{"compound": "Ca3WO6", "space_group": "P2_1/c, #14", "method": "r²SCAN", "static dielectric constant": 23.9, "experiment": "static permittivity 15.3 (polycrystal, microwave dielectric measurement)"}
{"compound": "AsPO5", "space_group": "P2_12_12_1, #19", "method": "r2SCAN+rVV10", "static dielectric constant": 7.9}
{"compound": "Mn3WO6", "space_group": "R-3", "method": "r2SCAN, with HSE06's ε∞", "static dielectric constant": 36.0}
{"compound": "alpha-quartz GeO2", "space_group": "P3_121, #152", "method": "HSE06", "static dielectric constant": 5.6, "experiment": "GeO2 (phase not stated): static permittivity 7.44 (in the basal plane, 298 K, infrared)"}
{"compound": "CuZn3InS5", "space_group": "P1, #1", "method": "r2SCANh", "static dielectric constant": 8.7}
{"compound": "Ca4Ta2O9", "space_group": "P-3c1, #165", "method": "r²SCAN", "static dielectric constant": 12.5, "experiment": "Ca4Ta2O9 (phase not stated): static permittivity 22 (ceramic, microwave frequency)"}
{"compound": "BaPb(BO3)2", "space_group": "R-3, #148", "method": "r2SCANh", "static dielectric constant": 12.0}
{"compound": "Li2Ta4O11", "space_group": "R-3c, #167", "method": "r2SCANh", "static dielectric constant": 47.0}
{"compound": "Cd2SnSiP4", "space_group": "I-4, #82", "method": "r2SCANh", "static dielectric constant": 12.1}
{"compound": "CrP3O9", "space_group": "Cc", "method": "r2SCAN+U, with HSE06's ε∞", "static dielectric constant": 5.6}
{"compound": "Ag3TaSe4", "space_group": "P-43m, #215", "method": "r2SCAN+rVV10", "static dielectric constant": 5.5}
{"compound": "NaInTe2", "space_group": "I-42d, #122", "method": "r2SCAN+rVV10", "static dielectric constant": 8.6}
{"compound": "NiCoV4O12", "space_group": "C2, #5", "method": "r2SCAN+U, with HSE06's ε∞", "static dielectric constant": 8.7}
{"compound": "CdZn2S3", "space_group": "Cc", "method": "r2SCANh", "static dielectric constant": 8.6}
{"compound": "Tl2HgSnS4", "space_group": "I-42m, #121", "method": "r2SCAN+rVV10", "static dielectric constant": 30.3}
{"compound": "Nb2MoO8", "space_group": "P1", "method": "r2SCANh", "static dielectric constant": 21.2}
{"compound": "LiPbP3O9", "space_group": "P-1, #2", "method": "r2SCANh", "static dielectric constant": 10.6}
{"compound": "Al2SiSe", "space_group": "I-42d, #122", "method": "r2SCANh", "static dielectric constant": 11.3}
{"compound": "Mg3FeO4", "space_group": "C2/m", "method": "r2SCAN+U, with HSE06's ε∞", "static dielectric constant": 11.3}
{"compound": "MgZn3O4", "space_group": "Cm, #8", "method": "r²SCAN", "static dielectric constant": 8.0}
{"compound": "Bi2SiO5", "space_group": "Cmc21", "method": "PBE0", "static dielectric constant": 34.2, "experiment": "static permittivity 30 (orthorhombic)"}
{"compound": "CdZn2Te3", "space_group": "Cc, #9", "method": "HSEsol", "static dielectric constant": 10.0}
{"compound": "X2-type Dy2SiO5", "method": "PBE0", "static dielectric constant": 10.7}
{"compound": "Li2PbF6", "space_group": "P-31m, #162", "method": "PBE0", "static dielectric constant": 8.0}
{"compound": "CuZn2InS4", "space_group": "Pmn2_1, #31", "method": "r²SCAN", "static dielectric constant": 9.3}
{"compound": "Li3PrS3", "space_group": "R-3, #148", "method": "r²SCAN", "static dielectric constant": 10.8}
{"compound": "LuCuTe2", "space_group": "P3m1, #156", "method": "r2SCANh", "static dielectric constant": 15.5}
{"compound": "ferroelectric NaNO2", "method": "r²SCAN", "static dielectric constant": 4.5, "experiment": "static permittivity 8 (298 K, at 1 kHz)"}
{"compound": "LiCaGaN2", "space_group": "P2_1/c, #14", "method": "r2SCANh", "static dielectric constant": 14.0}
{"compound": "MgZnS2", "space_group": "Pna2_1, #33", "method": "r2SCANh", "static dielectric constant": 7.2}
{"compound": "AgHg2AlS4", "space_group": "I-42m", "method": "HSE06", "static dielectric constant": 13.4}
{"compound": "InVO4", "space_group": "Cmcm, #63", "method": "r²SCAN", "static dielectric constant": 8.9}